Calculated properties

MnCoGa2 in P4/mmm, No. 123, V_Ga[0] center, supercell size: 32 atoms / BEEF-vdW / density of states within about 0.4 eV of the Fermi level: 0.610 states/eV per atom / spin polarisation near the Fermi level: -19.85 % / largest spin moment on one atom: 2.573 μB
Mg3AuN in Pm-3m, neutral Au-on-Mg antisite, 40-atom cell / DFT (r2SCAN) / mean outward shift of the defect site's first shell of neighbours: 0.036 Å / largest shift of a host atom: 0.036 Å
TiZrO in P3m1, No. 156 / PBEsol+DMFT / largest lasting moment of a d shell in the paramagnet: 0.089 μB / largest instantaneous moment of a d shell: 1.526 μB / mass enhancement of the quasiparticles: 1.144
Ba2SrAu6 in P6/mmm, (10-10) surface, 7.1 Å film / WC / work function: 2.89 eV
CaAu10Cu2 in P-1, neutral N interstitial, 26-atom cell / DFT (r2SCAN) / largest shift of a host atom: 0.527 Å
RuI3 in P-31m, neutral Ru vacancy, 24-atom cell / r2SCAN+D3(BJ) / density of states within about 0.4 eV of the Fermi level: 0.902 states/eV per atom / spin polarisation near the Fermi level: -38.69 % / largest spin moment on one atom: 0.960 μB
Zn3V2O8 in R-3m / HISS / bulk modulus: 141 GPa; vs experiment: Zn3V2O8 (Cmce): bulk modulus = 115 GPa (powder, high-pressure XRD to 15 GPa)
CaV2O4 in Cmcm, No. 63, Cd_V center, 1 out of 12 / DFT-PBEsol (remark: doubtful: the cells may be in different spin or electronic states, so their differences needn't come from the stated change) / substitution energy: 3.64 eV
AgTl3Te2 in P21/c, No. 14, Te_Tl[0] center (8-fold site), 24-atom supercell, elemental reference states / AM05 (remark: doubtful: it includes the strain energy of another functional's geometry) / formation energy: 1.05 eV
ReAgF6 in R-3, No. 148, Tc_Re center, 1 out of 4 / DFT-PBEsol (remark: doubtful: two programs disagree under PBEsol) / substitution energy: -0.10 eV
Sr2MgRhO6 in I4/m, No. 87, V_O[0] center (4-fold site), 30-atom supercell, elemental reference states / hybrid DFT (HSE06) (remark: not the ground state; doubtful: it includes the strain energy of another functional's geometry) / formation energy: 0.69 eV
ZrTi2In5 in I4/mmm, No. 139, (100) surface, 10.6 Å slab / DFT-PBEsol / work function: 4.14 eV
Zr2TiPd4Sb4 in I-42m, No. 121 / PET-MAD-S 1.6 (machine-learned potential) / volume: 22.5 Å³ per atom
tetragonal spinel GeCu2O4, P_Cu center, 1 out of 8 / GAM (remark: doubtful: it includes the strain energy of another functional's geometry) / substitution energy: -1.33 eV
Bi3SbGa2Te9 in Cm, sheet, 1 layer / optB88-vdW (remark: doubtful: it includes the strain energy of another functional's geometry) / formation energy: -0.10 eV per atom
Ni6CoCu2In6 in R-3, No. 148 / DFT (r2SCAN) / density of states within about 0.4 eV of the Fermi level: 0.591 states/eV per atom / spin polarisation near the Fermi level: -12.10 % / largest spin moment on one atom: 2.040 μB / energy of mixing from Ni2CuIn2 and Ni2CoIn2 in the P-3m1 structure: -0.903 meV/atom